DFT results

DyTiSbO6(211) surface (#33) / r2SCAN (remark: may be polar) / surface formation energy: 1.6 J/m²
AlHf4N3 (#194) / r2SCAN, with independent particles / thin-film extinction coefficient (k) at λ = 248 nm: 1.25 / thin-film refractive index (n) at λ = 248 nm: 1.94
La5As4Br (I4/m) / r2SCAN+rVV10 / shear modulus G: 40 GPa / Young's modulus of elasticity: 100 GPa
V2O3 (Ibca) / r2SCAN+U / V/N: 10 Å³/atom [expt.: V2O3 (R-3c): volume = 9.91 Å³/atom (diffraction)]
MgGeP2 (I-42d) / r2SCAN+rVV10 / BTE-calculated LTC along the a axis at 300 K using r2SCAN: 21.72 W/m-K / BTE-calculated b-direction phonon thermal conductivity κph at 300 K in r2SCAN: 21.72 W/m-K / c-axis lattice thermal conductivity at 300 K from the Boltzmann transport equation with r2SCAN: 24.88 W/m-K / Λ at κ_cum/κL = 0.5 (r2SCAN phonon BTE, 300 K): 186.5 nm / isotropic average of the lattice thermal conductivity tensor at 300 K without isotopic disorder (phonon Boltzmann equation, r2SCAN meta-GGA): 23.98 W/m-K / r2SCAN BTE 4ph share of heat-carrying phonon scattering at T = 300 K: 6.7 %
CaAl2S4 (#70) / r2SCANh, of the electrons alone, at long wavelengths / n_max − n_min: 0.110 / refractive index: 2.099
Zr3Ni3Sb4 (I-43d) / strained cells' levels (r2SCAN, without spin-orbit coupling) / electron deformation potential: 0.7 eV
BaGa2GeSe6 (P1), (010) surface / r2SCAN / surface formation energy: 0.3 J/m²
gamma-Sr2GeSe4(100) surface / r2SCAN+rVV10 / surface formation energy: 0.6 J/m²
BaMg2Sb2 (P-3m1) / HSE06 / calculated direct gap Eg^dir: 2.12 eV / calculated fundamental gap including spin–orbit effects: 1.15 eV / density ρ: 4.40 g/cm³ / E_hull (compound itself excluded from the hull): -111 meV per atom [expt.: density = 4.47 g/cm³ (Al2CaSi2 type, X-ray density)]
AlSiO3 (P-31m) / r2SCAN+rVV10, under hydrostatic pressure / bulk modulus K under hydrostatic loading: 166 GPa
Li2Ga2GeS6 (#43) / r2SCAN+rVV10 / density ρ: 2.95 g/cm³ / E_hull (compound itself excluded from the hull): 33 meV per atom / E_coh: 3.82 eV atom⁻¹
Ag2GeTe3 (Cmc21) / HSE06+D3 / total magnetic moment per atom: 0.0 μB/atom
ZrNb2H6 (#71) / r2SCAN, from the Fermi surface / ⟨ωp⟩: 4.08 eV
LiY3Te4 (I4/mmm), wavelength: 633, thickness: 10 / PBEsol, from the optical spectrum / free-carrier plasma energy: 3.85 eV
Nb4CrSi3 (I4/mcm), (101) surface / r2SCAN / surface formation energy: 2.3 J/m²
NiRh6Ga5 (#71) / r2SCAN / largest atomic magnetic moment: 1.04 Bohr magnetons / saturation magnetisation μ_0M_s: 0.00 T / magnitude of the spin polarization at the Fermi level: 0.00 % / energy advantage of parallel spin alignment over the best alternative arrangement: -5 meV per magnetic atom
CdIn4Sb4S (R3m) / r2SCAN+rVV10 / total magnetic moment per atom: 0.0 μB/atom
ZrAuIn (F-43m) / r2SCAN / ΔEf: -0.6 eV atom⁻¹
AcPt2In4 (#62) / G0W0@r2SCAN / G0W0 electron lifetime at 2 eV: 14.7 fs / λ_IMFP of electrons at an energy of 2 eV (G0W0): 4.6 nm / λ_IMFP of electrons at an energy of 5 eV (G0W0): 0.99 nm / τh at 2 eV (G₀W₀): 8.1 fs / inelastic mean free path (IMFP) of 2 eV holes from G₀W₀: 2.4 nm
Hg4In5Te (#166) / r2SCAN+rVV10, from the optical spectrum / free-carrier plasma energy: 6.46 eV
CuNiS2 (#36) / r2SCAN / inverse absorption coefficient α⁻¹ at 30.4 nm from time-dependent density functional theory: 40.0 nm / inverse absorption coefficient α⁻¹ at 58.4 nm from time-dependent density functional theory: 10.8 nm / reflectivity at 30.4 nm (TDDFT): 0.35 % / reflectivity at 58.4 nm (TDDFT): 14.0 %
SbO(PO4) (#15) / r2SCAN+rVV10 / V/N: 12 Å³/atom [expt.: volume = 12.35 Å³/atom (diffraction)]
CaGeO3 (#2) / Boltzmann equation in r2SCAN / proportion of κL due to wave-like phonon tunnelling at 300 K (Boltzmann equation, r2SCAN): 23.04 % / ratio of the largest to the smallest principal lattice thermal conductivity at 300 K calculated with r2SCAN: 1.35 / r2SCAN phonon thermal conductivity κph in the direction of poorest heat conduction at 300 K: 1.84 W/m-K / r2SCAN average phonon linewidth-to-frequency ratio at 300 K: 2.8 % / average κL at 300 K (BTE, r2SCAN): 2.17 W/m-K
ScPdGa(210) surface (#62) / r2SCAN / surface formation energy: 1.4 J/m²
InAl2P3 (#9) / r2SCAN+rVV10 / V/N: 22 Å³/atom
Pr3O4I (#63) / r2SCAN / total (electronic + ionic) dielectric constant: 12
NiRu3Al4 (#47) / linear response in r2SCAN / electron-phonon mass enhancement parameter λ at the r2SCAN level, after any spin-orbit coupling correction: 0.24
PbSi3Te4 (#221) / Meep, on r2SCAN+rVV10 / wire grid polarizer contrast ratio at 248 nm: 7.7 dB / WGP transmittance at 248 nm: 36 %
Ni2V4O9 (#9) / r2SCAN+U / compression modulus: 211 GPa
Ag2CuAsSe4 (I-4) / HSE06 / V/N: 25 Å³/atom
Y6Pt2C (#14) / Boltzmann equation in the hybrid HSE06 (remark: without scattering by electrons; metallic, and in good metals electrons carry most of the heat; the lattice part leaves out scattering by electrons, so may be too high) / lattice thermal conductivity anisotropy ratio κ_max/κ_min at 300 K (BTE, HSE06): 1.23 / phonon thermal conductivity κph in the direction where it is lowest, from the Boltzmann equation with HSE06 at 300 K: 1.00 W/m-K / orientation-averaged phonon thermal conductivity at 300 K calculated with the HSE06 hybrid functional: 1.14 W/m-K